DFT results

Task: estimate the HSE06+D3 result for Cu3 S2 Se2 Ta1 (space group Cmm2).
Answer: volume 20.8 Å³ per atom

Task: estimate the revTPSS result for rock-salt TiN (space group Fm-3m).
Answer: volume 9.5 Å³ per atom
Experiment gives TiN (Fm-3m) a volume of 9.51 Å³/atom (diffraction).

Task: estimate the r2SCAN meta-GGA result for Ca2 Cu1 Pt1 (space group P2_1/m).
Answer: volume 23.1 Å³ per atom

Q: What does r2SCAN meta-GGA give for H2 Na1 Pd2 (space group I4/mmm)?
A: The volume is 13.8 Å³ per atom.

Q: What does r2SCAN meta-GGA give for RhB (space group P63/mmc)?
A: The volume is 10.1 Å³ per atom.

Task: estimate the r2SCAN meta-GGA result for Mg1 Rh1 Zn2 (space group Fm-3m).
Answer: volume 14.4 Å³ per atom

Task: estimate the r2SCAN meta-GGA result for As1 Cd1 Pd5 (space group P4/mmm).
Answer: volume 16.1 Å³ per atom

Q: What does DFT (PBEsol) give for Hf1 N3 Zr2 (space group P-3m1)?
A: The volume is 11.7 Å³ per atom.